| formula | symmetry | functional | remark | calculated electronic band gap [eV] | experimental value |
|---|---|---|---|---|---|
| CsIr2As2 | I4/mmm | r²SCAN+rVV10 | - | 0.00 | - |
| sodium erbium magnesium chloride NaErMgCl6 | Cc | r²SCAN+rVV10 | 4f levels left out | 5.64 | - |
| copper zinc aluminum sulfide CuZn2AlS4 | Pnma | B3LYP | - | 3.20 | - |
| rubidium copper chloride RbCuCl2 | R-3m | DD-r²SCANH with spin-orbit coupling | - | 7.46 | - |
| Pd2In2O7 pyrochlore | - | DFT-HSE06 | - | 3.36 | - |
| Rh-Ga compound Rh7Ga8 | R-3m | DFT-r2SCAN | - | 0.00 | - |
| ZrCd3 | Pm-3m | DFT-PBE | - | 0.00 | - |
| rubidium lithium vanadium oxide Rb2LiVO4 | Cmc21 | DFT-HSE06 | - | 5.62 | optical gap 3.8 eV (at an unstated temperature, by diffuse reflectance, on a polycrystalline sample) |